Calculated properties

hybrid DFT (HSE06) gives cubic NaBaLaWO<sub>6</sub> (F-43m, cubic) a calculated smallest direct gap of 3.956 eV.
hybrid DFT (HSE06) predicts that TlAlMo2O8 (P-3m1) (on the lattice of CsAlMo2O8) has a calculated smallest direct gap of 5.566 eV.
DFT (r2SCAN) predicts that monoclinic Cs<sub>2</sub>SrSn<sub>2</sub>Se<sub>2</sub>S<sub>2</sub> (C2/m, monoclinic) has a calculated smallest direct gap of 1.453 eV.
hybrid DFT (HSE06) predicts that LaMoN3 (Pmc21) (-1.6% uniaxial strain along [010]) has a calculated smallest direct gap of 2.201 eV.
hybrid DFT (HSE06) gives orthorhombic ordered Ga<sub>0.5</sub>Al<sub>0.5</sub>N (Pmn2<sub>1</sub>, orthorhombic) (-3% (001) biaxial strain) a calculated smallest direct gap of 4.408 eV.
DFT-PBEsol gives Zn2GeSiP4 (I-42m) (on the lattice of Zn2GeSiAs4) (remark: doubtful: the gap is so narrow that the bands may be crossed or inverted) a calculated smallest direct gap of 0.095 eV.
r²SCAN+D3(BJ)-ATM+SOC gives orthorhombic BaScAgS<sub>2</sub>Se (Cmcm, orthorhombic) (at 3 gigapascals) a calculated smallest direct gap of 1.461 eV.
rev-vdW-DF2 predicts that YScIn2N4 (Pmm2) (-2% uniaxial strain along [001]) has a calculated smallest direct gap of 1.728 eV.
DD-PBE0 predicts that Zn4SSe2Te (Pmm2) (+1.2% shear strain between [100] and [010]) has a calculated smallest direct gap of 2.030 eV.
PBE0 predicts that tetragonal GaAl<sub>2</sub>N<sub>3</sub> (gallium aluminum nitride) (I-4m2, tetragonal) (uniaxial strain ∥ [001]: -1.5%) has a calculated smallest direct gap of 5.365 eV. Experimentally, GaAl2N3 (alloy, P63mc) has a band gap of 4.87 eV (film, optical transmittance and reflectance).
DFT (r2SCAN) gives cubic Tl<sub>2</sub>SiCl<sub>6</sub> (Fm-3m, cubic) a calculated smallest direct gap of 3.621 eV.
evGW0@r²SCAN predicts that MgZnTe2 (Pmc21) has a calculated smallest direct gap of 3.134 eV.
hybrid DFT (HSE06) gives hexagonal NaBeAs (sodium beryllium arsenide) (P6<sub>3</sub>/mmc, hexagonal) a calculated smallest direct gap of 2.196 eV.
DD-r²SCANH predicts that tetragonal B<sub>2</sub>PAs (P-4m2, tetragonal) (-1.5% (100) biaxial strain) has a calculated smallest direct gap of 1.789 eV.
hybrid DFT (HSE06) gives tetragonal AgCuIn<sub>2</sub>Te<sub>4</sub> (silver copper indium telluride) (I-42m, tetragonal) (-2% (001) biaxial strain) a calculated smallest direct gap of 0.770 eV, an energy relative to the unstrained cell of 4.387 meV/atom and a mean in-plane stress, positive in tension of -1.108 GPa.
evGW@r²SCAN gives triclinic Cu<sub>2</sub>ZnSnS<sub>3</sub>Se (P1, triclinic) (uniaxial strain ∥ [010]: -1%) a calculated smallest direct gap of 0.622 eV.
hybrid DFT (HSE06) predicts that Hg4SnGe3S4 (P3m1) (on the lattice of Hg4SnPb3S4) has a calculated smallest direct gap of 1.442 eV.
DD-RSH-CAM predicts that hexagonal BaCdOPo (P6<sub>3</sub>mc, hexagonal) (+0.75% (10-10) biaxial strain) (remark: doubtful: the k-mesh, or the interpolation on it, may be too coarse) has a calculated smallest direct gap of 1.499 eV.
DFT (r2SCAN) predicts that triclinic MgZnSi<sub>2</sub>Sb<sub>3</sub>P (P1, triclinic) has a calculated smallest direct gap of 1.007 eV.
hybrid DFT (HSE06) gives orthorhombic PbGe<sub>2</sub>S<sub>6</sub> (Fdd2, orthorhombic) (remark: doubtful: the result may owe much to the strain of another method's geometry) a calculated smallest direct gap of 1.345 eV.
DFT (r2SCAN) predicts that monoclinic Pb<sub>6</sub>SSe<sub>3</sub>Te<sub>2</sub> (C2/m, monoclinic) has a calculated smallest direct gap of 0.710 eV.
rev-vdW-DF2 predicts that YNbO4 (P2/c) (at 2.5 GPa) has a calculated smallest direct gap of 3.609 eV. Measurements on YNbO4 (monoclinic fergusonite, C2/c) at ambient pressure find a band gap of 4.56 eV (powder, 300 K, diffuse reflectance).
HISS predicts that orthorhombic ordered Si<sub>0.5</sub>Ge<sub>0.5</sub>Cl<sub>2</sub> (Pmn2<sub>1</sub>, orthorhombic) (+1% (100) biaxial strain) has a calculated smallest direct gap of 3.283 eV.
evGW0@r²SCAN gives KAu2PSe4 (I222) (at 6 GPa) a calculated smallest direct gap of 0.811 eV.